Compound  Space group  Case  Theory  Remark  Result  lab value
RhMnHf2  P4/mmm  -  PET-OMat-S (machine-learned potential)  -  cell volume per atom 16.5 A^3/atom  -
Nb2CoAl3  Cmmm  -  mBEEF  -  magnetization M 0.27 μ_B/atom  -
Ga4Al3P3Sb4  R3m  +1.6% biaxial strain in the (0001) plane, other dimensions held  DFT (PBEsol)  -  calculated electronic band gap 0.00 eV  -
HfCs2Br5I  I4mm  -  DFT (PBEsol)  -  directional harmonic mean hole mass ⟨1/mh*⟩⁻¹ 0.826 m0  -
Sn2CoNiPd4  Pmmm  -  SevenNet-0 (machine-learned potential)  -  lowest zone-center optical phonon frequency (negative if imaginary) 64.51 cm^-1  -
LuAlH6  R-3m  -  DFT (PBEsol)  doubtful  directional harmonic mean hole mass ⟨1/mh*⟩⁻¹ 0.370 m0  -
Ni2SnSb  P-6m2  +1.5% biaxial strain in the (11-20) plane  PET-OMat-S (machine-learned potential)  -  E_strained − E_unstrained 3.324 meV/atom; average in-plane normal stress (+ tensile, − compressive) 1.988 GPa  -
GaZr6P2  P-62m  under biaxial strain of +1.5% in the (0001) plane  MVS  -  density of states N(E) averaged over approximately EF ± 0.2 eV 0.274 states/eV per atom  -
V5MoC4  P4/m  -  GFN1-xTB (tight binding)  -  elastic stiffness c44 63.31 GPa; Poisson's ratio (Hill) 0.346; longitudinal sound velocity vl (polycrystalline) 5.878 km s⁻¹; shear sound speed (polycrystalline) 2.849 km s⁻¹; Debye temperature from elastic constants 452.0 K  -
Al  -  -  DFT-LDA  -  cell volume per atom 15.6 A^3/atom  volume 16.41 Å³/atom (diffraction)
NbFeF6  Fm-3m  -  rVV10  -  calculated electronic band gap 0.00 eV  -
YSiTe3  P-31m  -  rev-vdW-DF2  -  cell volume per atom 32.7 A^3/atom  -
HfZnLaAs3  P2_1/m  -1.2% uniaxial deformation along [001]  r2SCAN meta-GGA  -  maximum distance from La to its first-shell neighbors 3.153 Å; average transverse strain 0.370 %  -
Cs2H2Te  C2/c  (010) in-plane biaxial strain of +2%, no out-of-plane cell relaxation  r2SCAN+rVV10  -  electron band mass 0.59 m0  -
wurtz-stannite Ag2HgGeS4  Pmn21  -  HSE06 hybrid DFT  -  cell volume per atom 23.3 A^3/atom  -
C16H10ZnN4O2  P-1  at 6 GPa  r2SCAN+D3(BJ)  doubtful: the cell isn't fully relaxed  electron band mass 4.44 m0  -